Simulation summary

* CrMoN2 (P3m1), P3m1 order with 19% unlike pairs: PBE density 8.003 g/cm³, mean distance to the nearest neighbour 2.078 Å, lattice constant a 2.782 Å, lattice constant c 21.80 Å
* α-quartz silicon(IV) oxide (P3₂21), (0001)-plane biaxial strain: -1.6%: PET-OMat-S (machine-learned potential) energy relative to the unstrained cell 2.068 meV/atom, mean in-plane stress, positive in tension -1.581 GPa
* rhombohedral yttrium scandium indium nitride (YSc₂InN₄) (R3̄m), uniaxial [0001] strain of -2.4%: PET-MAD-S 1.6+D3(BJ) (machine-learned potential) volume 12 Å³/atom
* trigonal chromium platinum selenide (CrPtSe₄) (P3̄m1): LDA (remark: doubtful: it includes the strain energy of another functional's geometry) formation energy -0.4 eV/atom
* Ga3AlAs4 (I-42m), +2% uniaxial strain along [100]: PBEsol mean electron effective mass 0.04 m_e
* cubic tin silicide (Sn₅Si₃) (P4̄3m): LDA Vickers hardness (empirical estimate) 5.865 GPa, longitudinal speed of sound in a polycrystal 4.683 km/s, transverse speed of sound in a polycrystal 2.755 km/s, elastic Debye temperature 301.2 K
* h-boron nitride, uniaxial [11̄00] strain of +2.4%: HSE06@PBE calculated smallest direct gap 4.745 eV; vs lab value: BN (hexagonal (layered), P63/mmc): smallest direct gap 6.42 eV (film, 300 K, photocurrent excitation spectroscopy)
* monoclinic ZrGeSiN₄ (Pm): PBEsol mean distance from the Zr site to its 4 nearest neighbours 2.024 Å
* tetragonal gadolinium palladium phosphide (GdPd₂P₂) (I4/mmm): PET-OMat-S (machine-learned potential) (remark: without LO-TO splitting) highest zone-center phonon frequency 424 cm-1
* monoclinic PdNi₃Ge₂Si₂ (Pm), (010)-plane biaxial strain: +0.75%: PBE lattice constant a 5.462 Å, lattice constant b 3.399 Å, lattice constant c 5.930 Å, density 7.299 g/cm³, mean distance to the nearest neighbour 2.358 Å, shortest distance from Pd to its first shell of neighbours 2.377 Å
* orthorhombic barium chromium aluminum oxide (BaCr₂Al₂O₇) (Cmcm): PBE+U volume 13 Å³/atom
* spinel CuRh2S4 (Fd-3m): PBE density 5.447 g/cm³, mean distance to the nearest neighbour 2.329 Å, mean distance from the Rh site to its 6 nearest neighbours 2.383 Å; vs lab value: density 5.48 g/cm³ (cuprorhodisite)